First-principles data

| Formula | Space group | Functional | Average volume per atom [Å^3/atom] | observed |
|---|---|---|---|---|
| orthorhombic Au3 Cu1 | Pmmn, orthorhombic | DFT-PBEsol | 16 | Au3 Cu1 (Pm-3m): volume 17.07 Å³/atom (diffraction) |